Q: What does PBE give for ordered Sn0.3Ge0.3Si0.4 [No. 44] ((100) biaxial strain, ε = +1.2%)?
A: The strain energy is 2.788 meV per atom and the half-trace of the in-plane stress tensor (compression negative) is 1.456 GPa.

Task: estimate the rSCAN result for BaSrMn2O6 [P-6m2].
Answer: theoretical band gap 1.07 eV

Q: What does LDA give for boron nitride (BN) [No. 216] (under 4.5 GPa pressure) (remark: without LO-TO splitting)?
A: The highest optical phonon frequency at Γ is 1082 cm-1.
As measured, BN (F-43m) at ambient pressure has a highest zone-centre phonon of 1054 cm⁻¹.

Q: What does r2SCAN give for TiSnSi2O8 [P3] (P3 order with 100% unlike pairs) (remark: doubtful: it includes the strain energy of another functional's geometry)?
A: The energy measured from that of the P3 ordering with an unlike-pair fraction of 25% is -10.82 meV per atom.

Q: What does PBEsol+D3(BJ) give for rock-salt CsBr [Fm-3m] (-1.5% biaxial strain in the (001) plane)?
A: The cell volume per atom is 42.4 Å³/atom.

Task: estimate the MACE-MPA-0 (machine-learned potential) result for Si3GeN4SeO [No. 1].
Answer: formation enthalpy -1.03 eV/atom

Task: estimate the PBEsol result for HgC2Se2 [No. 7].
Answer: cell volume per atom 26.1 Å³/atom

Q: What does PBEsol give for GeSi3O8 [C2] (+1.6% uniaxial strain along [010])?
A: The directionally averaged hole effective mass (harmonic mean) is 2.418 mₑ, the strain energy is 0.494 meV per atom and the uniaxial stress (+ tensile, − compressive) is 0.734 GPa.

Q: What does MACE-MPA-0 (machine-learned potential) give for ordered Sn0.5Ge0.5S [No. 166]?
A: The softest optical mode frequency at q = 0 (negative if unstable) is -55.73 cm-1.

Q: What does PBEsol give for a free-standing 2D crystal of indium monotelluride (InTe)?
A: The EA is 3.87 eV.

Task: estimate the PBE result for Cu2GaAlO4 [C2/m] (-1.5% biaxial strain in the (001) plane).
Answer: cell volume per atom 10.6 Å³/atom

Task: estimate the PET-OMAD-S+D3(BJ) (machine-learned potential) result for Pb3LaTa3O12 [No. 160] (under uniaxial strain of -1% in the [0001] direction).
Answer: strain energy 0.656 meV per atom and uniaxial stress (+ tensile, − compressive) -1.559 GPa